{"compound": "La4FeCuCo2Ge8", "space_group": "Cm", "system": "-1.5% biaxial strain in the (001) plane", "method": "r2SCAN", "density of states within about 0.4 eV of the Fermi level [states/eV per atom]": 0.497, "energy relative to the unstrained cell [meV/atom]": 4.427, "mean in-plane stress, positive in tension [GPa]": -2.585}
{"compound": "HfNi2Al5", "space_group": "I4/mmm", "system": "-1.5% biaxial strain in the (001) plane", "method": "r2SCAN", "density of states within about 0.2 eV of the Fermi level [states/eV per atom]": 0.271, "energy relative to the unstrained cell [meV/atom]": 5.510, "mean in-plane stress, positive in tension [GPa]": -4.086}
{"compound": "LaLuO3", "space_group": "P3m1", "system": "+1.6% biaxial strain in the (11-20) plane", "method": "HSE06@PBE", "calculated smallest direct gap [eV]": 5.940, "measured": "LaLuO3 (Pnma): optical gap = 5.6 eV (at an unstated temperature, on a single crystal)"}
{"compound": "MnIn2", "space_group": "P4/mmm", "method": "PET-OMat-S (machine-learned potential)", "formation energy [eV per atom]": 0.08}
{"compound": "Ni5AgCu4Sb2 (nickel silver copper antimonide)", "space_group": "Cm", "method": "PBEsol", "formation energy [eV per atom]": -0.01}
{"compound": "Cl", "space_group": "Cmce", "method": "LDA", "remark": "doubtful", "hole mass (harmonic mean over directions) [m_e]": 8.775}
{"compound": "Bi3As5Te6", "space_group": "Pm", "system": "+1% biaxial strain in the (001) plane", "method": "HSE12", "calculated band gap [eV]": 0.00}
{"compound": "C7H3ClN2O2", "space_group": "P-1", "system": "at 6 GPa", "method": "r2SCAN+D3(BJ)-ATM", "calculated band gap [eV]": 2.46}
{"compound": "Co7Pd", "space_group": "P-6m2", "method": "MACE-MPA-0 (machine-learned potential)", "shear modulus (Hill average) [GPa]": 87.42, "Young's modulus (Hill average) [GPa]": 227.6, "elastic constant C11 [GPa]": 321.1, "elastic constant C12 [GPa]": 138.8, "elastic constant C13 [GPa]": 110.7, "elastic constant C33 [GPa]": 360.7}
{"compound": "Cd4Zn2S3Te3", "space_group": "Cm", "system": "-0.5% biaxial strain in the (001) plane", "method": "GW (G₀W₀@r2SCAN)", "calculated smallest direct gap [eV]": 1.143}
{"compound": "In6Ag2Ga", "space_group": "P-3m1", "method": "PET-MAD-S 1.6 (machine-learned potential)", "formation energy [eV per atom]": 0.04}
{"compound": "MgCo2In", "space_group": "P4/mmm", "method": "PBEsol", "density of states within about 0.2 eV of the Fermi level [states/eV per atom]": 0.971, "mean Fermi velocity [10⁵ m/s]": 2.481, "shear modulus (Hill average) [GPa]": 76.32, "Young's modulus (Hill average) [GPa]": 192.5, "elastic constant C11 [GPa]": 250.7, "elastic constant C12 [GPa]": 46.48}